Computed values

CuSn₄ (Ccce), uniaxial strain ε = -1% along [010]; PBEsol; unit-cell parameter a: 6.303 Å; lattice parameter b: 11.70 Å; c: 6.298 Å; calculated density: 7.698 g/cm³; avg. NN distance rNN: 2.751 Å; minimum distance from Sn to its nearest neighbors: 2.751 Å
WPtS4 (P-6m2); GFN1-xTB (tight binding); calculated band-gap energy: 0.00 eV
In₂AlGaO₆ (Cm), (001) in-plane biaxial strain of +0.75%; PBE; me*: 0.25 m₀
NbW₃S₈ (Pmm2), uniaxial strain ε = -1.2% along [001]; PBE+D3(BJ); calculated band-gap energy: 0.00 eV
24R-SiC (R3m), +2.4% biaxial strain in the (0001) plane; PBE; calculated band-gap energy: 1.59 eV; vs observed: unstrained SiC (24-layer polytype, R3m): band gap = 2.73 eV (optical)
wurtzite AlN (P63mc); r²SCAN; isotropic shear modulus μ (Hill approximation): 132.8 GPa; VRH-averaged elastic modulus E: 329.2 GPa; second-order elastic constant C11: 408.6 GPa; second-order elastic constant C12: 138.3 GPa; second-order elastic constant C13: 105.1 GPa; vs observed: shear modulus = 130 GPa, Young's modulus = 300 GPa (ceramic, 95% purity, zero open porosity), C11 = 411 GPa (wurtzite, single crystal, Brillouin scattering), C12 = 149 GPa, C13 = 100 GPa (wurtzite, 300 K)
MnTe (P63/mmc), +0.5% biaxial strain in the (11-20) plane; LDA; average electron speed at the Fermi level: 3.240 10⁵ m/s; max. atomic spin moment ms: 4.198 μ_B; elastic strain energy: 0.202 meV per atom; mean biaxial stress (tension positive): 0.472 GPa; vs observed: MnTe (P63/mmc): ordered moment = 4.62 μB (for Mn, at 2 K, by neutron diffraction, on a single crystal)
Fe₃Co₂Ni₇ (Pmmm), (001) in-plane biaxial strain of -2%; PBE; unit-cell parameter a: 3.441 Å; lattice parameter b: 3.523 Å; c: 10.77 Å; calculated density: 8.859 g/cm³; avg. NN distance rNN: 2.462 Å; minimum distance from Fe to its nearest neighbors: 2.462 Å
ordered Hf₀.₂₅Zr₀.₇₅O₂ (Pmmm), P = 9 GPa; GW (G0W0 from PBE); calculated band-gap energy: 4.94 eV
In₂GaAs₂Sb (P3m1); WC; density of states within about 0.2 eV of the Fermi energy: 0.077 states/eV per atom
AuAg2In (Fm-3m); MACE-MPA-0 (machine-learned potential); volume: 19.0 Å3/atom
Si₇C₉ (Pmm2), P = 0.5 GPa; r²SCAN; density of states within about 0.4 eV of the Fermi energy: 0.051 states/eV per atom
Co2TlSe2 (I4/mmm); PBEsol; calculated density: 8.466 g/cm³; avg. NN distance rNN: 2.508 Å; unit-cell parameter a: 3.778 Å; c: 13.20 Å; average Co-site bond length (4 nearest neighbors): 2.304 Å; vs observed: a = 3.831, c = 13.44 Å (diffraction)
ZrSnSe₄ (P4̄m2), P = 4 GPa; PBE; relative volume variation: -6.178 %
WSeTe, 2D sheet; TPSS (remark: doubtful); ionization potential: 5.35 eV
ε-Ag3Sn (Pmmn); PBEsol; maximum distance from Sn to its first-shell neighbors: 2.982 Å
Zn4SSeTe2 (P3m1); PET-OMat-S (machine-learned potential); formation energy per atom: -0.57 eV atom⁻¹
B20 cobalt monogermanide; LDA; formation energy per atom: -0.23 eV atom⁻¹
ordered Mg₀.₇₅Cd₀.₂₅F₂ (Cmmm), uniaxial strain ε = +1.5% along [100]; PBEsol; maximum distance from Mg to its first-shell neighbors: 2.051 Å; average strain perpendicular to the loading direction: -0.293 %
cubic strontium molybdate(IV); MACE-MPA-0 (machine-learned potential); volume: 13.6 Å3/atom
GeSi2O6 (C222), +3% uniaxial strain along [001]; PBEsol; me*: 0.54 m₀
Na2Hg2CS (P-6m2); vdW-DF-cx; volume: 20.2 Å3/atom
Ge₂Bi₂Se₂Te₃ (Cm); optB88-vdW (remark: doubtful: it includes the strain energy of another functional's geometry); formation energy per atom: -0.15 eV atom⁻¹
TiS (titanium monosulfide) (P6̄m2); r²SCAN; average electron speed at the Fermi level: 2.635 10⁵ m/s